{"compound": "Ba2CoGa", "space_group": "R3m", "method": "r2SCAN+rVV10", "mean atomic volume [Å3/atom]": 34.5}
{"compound": "monoclinic Sn3Ge2Si3", "space_group": "Cm", "method": "r2SCAN", "mean atomic volume [Å3/atom]": 26.0}
{"compound": "W2Mo2Si7Ge", "space_group": "I4mm", "system": "at 1.5 GPa", "method": "r2SCAN+SOC", "mean atomic volume [Å3/atom]": 13.5}
{"compound": "orthorhombic BaIBr", "space_group": "Pnma", "method": "MS0", "mean atomic volume [Å3/atom]": 38.5}
{"compound": "scheelite-type HfSiO4", "space_group": "I41/a", "experiment": "HfSiO4 (I41/amd): volume 10.73 Å³/atom (diffraction)", "method": "PBEsol", "mean atomic volume [Å3/atom]": 9.6}
{"compound": "Cu3Al5", "space_group": "Cmm2", "method": "PET-MAD-S 1.6 (machine-learned potential)", "mean atomic volume [Å3/atom]": 13.9}
{"compound": "HfO2", "space_group": "P42/nmc", "system": "+1% uniaxial strain along [110]", "experiment": "unstrained HfO2 (P21/c): volume 11.53 Å³/atom (diffraction)", "method": "PET-OMat-S (machine-learned potential)", "mean atomic volume [Å3/atom]": 11.3}
{"compound": "orthorhombic PdSi", "system": "-3.6% biaxial strain in the (100) plane", "experiment": "unstrained PdSi (Pnma): volume 14.65 Å³/atom (diffraction)", "method": "r2SCAN-L", "mean atomic volume [Å3/atom]": 14.6}
{"compound": "Y8Si5C", "space_group": "I-4", "method": "PET-OMat-S (machine-learned potential)", "mean atomic volume [Å3/atom]": 23.2}
{"compound": "tetragonal NaSbTe2", "space_group": "P4mm", "method": "r2SCAN", "mean atomic volume [Å3/atom]": 32.3}
{"compound": "cubic HfTaF6", "space_group": "Fm-3m", "method": "MACE-MPA-0 (machine-learned potential)", "mean atomic volume [Å3/atom]": 18.5}
{"compound": "rhombohedral GeAs2Te4", "space_group": "R-3m", "system": "+1.2% biaxial strain in the (0001) plane", "method": "rVV10", "mean atomic volume [Å3/atom]": 29.5}
{"compound": "trigonal MgZn2Se3", "space_group": "P31m", "method": "OFR2", "mean atomic volume [Å3/atom]": 23.4}
{"compound": "Zr5Ru", "space_group": "Cmmm", "method": "PET-OMat-S (machine-learned potential)", "mean atomic volume [Å3/atom]": 21.3}
{"compound": "tetragonal Au3Ag2", "space_group": "I4/mmm", "method": "r2SCAN", "mean atomic volume [Å3/atom]": 17.4}
{"compound": "orthorhombic NbVN2", "space_group": "Pmm2", "system": "3 + 3 superlattice", "method": "PBEsol", "mean atomic volume [Å3/atom]": 9.5}
{"compound": "tetragonal BaMnSi", "space_group": "P4/nmm", "method": "r2SCAN+D3(BJ)", "mean atomic volume [Å3/atom]": 29.8}
{"compound": "cubic Ba2AuAs", "space_group": "Fm-3m", "method": "PBEsol+D3(BJ)", "mean atomic volume [Å3/atom]": 28.9}
{"compound": "monoclinic Na2TiCrSe4", "space_group": "P2/m", "method": "TM", "mean atomic volume [Å3/atom]": 20.6}
{"compound": "tetragonal V3Al", "space_group": "P4/mmm", "system": "-2.4% biaxial strain in the (100) plane", "method": "r2SCAN", "mean atomic volume [Å3/atom]": 13.4}
{"compound": "Ge2N2O", "space_group": "Cmc21", "system": "+2% uniaxial strain along [010]", "experiment": "unstrained Ge2N2O (Cmc21): volume 13.68 Å³/atom (diffraction)", "method": "BEEF-vdW", "mean atomic volume [Å3/atom]": 14.4}
{"compound": "AlN", "space_group": "Fm-3m", "system": "-2.4% biaxial strain in the (001) plane", "experiment": "unstrained AlN (P63mc): volume 10.43 Å³/atom (diffraction)", "method": "r2SCAN+D3(BJ)-ATM", "mean atomic volume [Å3/atom]": 7.9}
{"compound": "tetragonal PbTiO3", "space_group": "P4mm", "system": "+1.5% uniaxial strain along [110]", "experiment": "unstrained PbTiO3 (P4mm): volume 12.63 Å³/atom (diffraction)", "method": "SevenNet-l3i5+D3(BJ) (machine-learned potential)", "mean atomic volume [Å3/atom]": 12.8}
{"compound": "cubic MgPb3O4", "space_group": "P-43m", "method": "PBEsol+D3", "mean atomic volume [Å3/atom]": 19.1}